Simulation summary

V3Rh2Pt (P4/mmm) | SevenNet-0 (machine-learned potential) (remark: without LO-TO splitting) | top zone-centre optical mode: 275 cm⁻¹
orthorhombic Y2Ir2Cu (Immm), -4.5% strain applied along the [010] axis | PBEsol (remark: without LO-TO splitting) | top zone-centre optical mode: 225 cm⁻¹
rock-salt CaO (Fm-3m), -3% uniaxial strain along [110] | PBEsol (remark: without LO-TO splitting) | top zone-centre optical mode: 303 cm⁻¹; vs experiment: unstrained CaO (Fm-3m): highest zone-centre phonon = 295 cm⁻¹ (infrared dielectric response)
Mg2Zn3STe4 (R3m), +1.5% biaxial strain in the (11-20) plane, other dimensions held | PBEsol (remark: without LO-TO splitting) | top zone-centre optical mode: 340 cm⁻¹
trigonal ordered Rb0.5K2.5P (P3m1), +1.5% biaxial strain parallel to (0001) | LDA (remark: without LO-TO splitting) | top zone-centre optical mode: 180 cm⁻¹
Na2SiSeO6 (R3), on the lattice of Na2SiTeO6 | PBEsol (remark: without LO-TO splitting) | top zone-centre optical mode: 717 cm⁻¹
cubic BaSrZnAg (F-43m) | HISS (remark: without LO-TO splitting) | top zone-centre optical mode: 104 cm⁻¹
tetragonal RbK2H2F (I4/mmm) | PBEsol (remark: without LO-TO splitting) | top zone-centre optical mode: 737 cm⁻¹
rhombohedral Mg2Pb3 (R-3m), under +3.6% shear between [0001] and [11-20] | PBEsol (remark: without LO-TO splitting) | top zone-centre optical mode: 203 cm⁻¹
ZrNH (F-43m) | PBEsol (remark: without LO-TO splitting) | top zone-centre optical mode: 1139 cm⁻¹
orthorhombic TiNb5 (Cmmm), external pressure of 10 GPa | r2SCAN (remark: without LO-TO splitting) | top zone-centre optical mode: 239 cm⁻¹
monoclinic Pt8AgAu (P2/m) | EAM (force field) (remark: without LO-TO splitting) | top zone-centre optical mode: 192 cm⁻¹
rhombohedral CaAg4P2 (R-3m) | PBEsol (remark: without LO-TO splitting) | top zone-centre optical mode: 223 cm⁻¹
BaScSiF (P4/nmm), +0.75% biaxial strain in the (100) plane | HSE06 (remark: without LO-TO splitting) | top zone-centre optical mode: 318 cm⁻¹
monoclinic Ba2O2Te (C2/m) | PBEsol (remark: without LO-TO splitting) | top zone-centre optical mode: 869 cm⁻¹
cubic Ba2CrSbO6 (Fm-3m), -0.75% biaxial strain parallel to (111) | r2SCAN (remark: without LO-TO splitting) | top zone-centre optical mode: 756 cm⁻¹
monoclinic AlSn3C3N (Pm) | r2SCAN (remark: without LO-TO splitting) | top zone-centre optical mode: 707 cm⁻¹
trigonal Cu3O (P-31m) | SevenNet-l3i5 (machine-learned potential) (remark: doubtful: it relaxed to a cell whose proportions differ from the given one's by over 8%; without LO-TO splitting) | top zone-centre optical mode: 353 cm⁻¹
hexagonal LaZnSi (P63/mmc) | HISS (remark: without LO-TO splitting) | top zone-centre optical mode: 335 cm⁻¹
orthorhombic Ti2NbGe2Si4 (C222) | MACE-MPA-0 (machine-learned potential) (remark: without LO-TO splitting) | top zone-centre optical mode: 358 cm⁻¹
orthorhombic MnCoNi4 (Pmm2) | MEAM (force field) (remark: without LO-TO splitting) | top zone-centre optical mode: 310 cm⁻¹
Co2PtPdSi2 (P4mm), +2.25% uniaxial strain along [110], other dimensions held | r2SCAN (remark: without LO-TO splitting) | top zone-centre optical mode: 423 cm⁻¹
cubic Co3Si (Pm-3m), +1.5% biaxial strain parallel to (111) | PBEsol (remark: without LO-TO splitting) | top zone-centre optical mode: 344 cm⁻¹
CdZnSi2SbP3 (P1), at 6 GPa | PBEsol (remark: without LO-TO splitting) | top zone-centre optical mode: 515 cm⁻¹
rhombohedral MgHgZn2S4 (R3m), +2.4% (0001) biaxial strain, out-of-plane dimension fixed | r2SCAN (remark: without LO-TO splitting) | top zone-centre optical mode: 362 cm⁻¹
rhombohedral MgLa2FeO6 (R-3) | PBEsol (remark: without LO-TO splitting) | top zone-centre optical mode: 715 cm⁻¹
monoclinic BaSr2Mg2O5 (C2/m) | rigid-ion Morse (force field) (remark: without LO-TO splitting) | top zone-centre optical mode: 539 cm⁻¹
orthorhombic Li2H4O2BrI (Pmm2), -0.5% strain applied along the [001] axis | r2SCAN+D3(BJ) (remark: without LO-TO splitting) | top zone-centre optical mode: 3573 cm⁻¹
tetragonal ordered MgSe0.5Te0.5 (I-42d) | PBEsol (remark: without LO-TO splitting) | top zone-centre optical mode: 300 cm⁻¹
AlBr2I (P-1), at 6 GPa | rVV10 (remark: without LO-TO splitting) | top zone-centre optical mode: 425 cm⁻¹
tetragonal VMo2 (I4/mmm) | HISS (remark: without LO-TO splitting) | top zone-centre optical mode: 335 cm⁻¹
orthorhombic AgCuAl2 (Pmm2) | PET-OMAD-S (machine-learned potential) (remark: without LO-TO splitting) | top zone-centre optical mode: 290 cm⁻¹